First-principles data

Q: What does DFT (PBE) give for PtSnS [Pmn2₁]?
A: The mean atomic volume is 20.6 Å³ per atom.

Task: estimate the DFT (PBE) result for SrCuAs₂ [P4/nmm].
Answer: mean atomic volume 22.1 Å³ per atom

Task: estimate the DFT (r2SCAN) result for BiNbO4 [Cmc21].
Answer: mean atomic volume 13.9 Å³ per atom
In the lab, BiNbO4 (P-1) shows a volume of 13.55 Å³/atom (diffraction).

Task: estimate the r2SCAN+rVV10 result for Tl₃CdSbO₅ [P-1].
Answer: mean atomic volume 18.6 Å³ per atom

Q: What does DFT (r2SCAN) give for NdCu2Sn2 [P4/nmm]?
A: The mean atomic volume is 20.9 Å³ per atom.

Task: estimate the r2SCAN+rVV10 result for Cs₃SnF₅ [Cm].
Answer: mean atomic volume 24.6 Å³ per atom

Task: estimate the DFT (r2SCAN) result for PbSb2O6-type CaSb2O6 [P-31m].
Answer: mean atomic volume 13.4 Å³ per atom
In the lab, CaSb2O6 (P-31m) shows a volume of 13.27 Å³/atom (294 K, diffraction).

Q: What does DFT (r2SCAN) give for Ca7Zn2N10 [I4/mmm]?
A: The mean atomic volume is 14.6 Å³ per atom.

Task: estimate the DFT (r2SCAN) result for Ca₃UN₄ [I4/mmm].
Answer: mean atomic volume 14.7 Å³ per atom

Task: estimate the r2SCAN+rVV10 result for Na₂BiSb [P4/mmm].
Answer: mean atomic volume 26.5 Å³ per atom

Q: What does DFT (r2SCAN) give for β-PdBi?
A: The mean atomic volume is 21.4 Å³ per atom.
Experiment gives it a volume of 20.90 Å³/atom (diffraction).

Task: estimate the r2SCAN+rVV10 result for FeCoSi [P-3m1].
Answer: mean atomic volume 10.6 Å³ per atom

Task: estimate the DFT (r2SCAN) result for A15 Ti3Ir [Pm-3n].
Answer: mean atomic volume 15.6 Å³ per atom
In the lab, it shows a volume of 15.64 Å³/atom (diffraction).

Task: estimate the DFT (r2SCAN) result for LiMgF₃ [R-3].
Answer: mean atomic volume 10.0 Å³ per atom

Q: What does r2SCAN+rVV10 give for half-Heusler NbRuSb [F-43m]?
A: The mean atomic volume is 19.3 Å³ per atom.

Q: What does DFT (PBE) give for NdAuSn [F-43m]?
A: The mean atomic volume is 27.2 Å³ per atom.

Task: estimate the r2SCAN+U+rVV10 result for MoBrCl₂ [R-3c].
Answer: mean atomic volume 26.7 Å³ per atom

Q: What does DFT (r2SCAN) give for La₂ReO₅ [C2/m]?
A: The mean atomic volume is 15.1 Å³ per atom.

Task: estimate the LAK result for RbNaZn₂P₂ [P-3m1].
Answer: mean atomic volume 23.4 Å³ per atom

Task: estimate the DFT (r2SCAN) result for Ca₃CuSi₅ [P-62m].
Answer: mean atomic volume 20.1 Å³ per atom

Task: estimate the DFT (r2SCAN) result for BaSr₂Ag₃P₃ [P6₃22].
Answer: mean atomic volume 24.4 Å³ per atom

Q: What does DFT (r2SCAN) give for RuRh₆B₃ [P6₃mc]?
A: The mean atomic volume is 11.6 Å³ per atom.

Task: estimate the DFT (r2SCAN) result for Mn₃Cr₂S₆ [P-3m1].
Answer: mean atomic volume 17.9 Å³ per atom

Task: estimate the r2SCAN+U+rVV10 result for MnThI₆ [P-31c].
Answer: mean atomic volume 41.2 Å³ per atom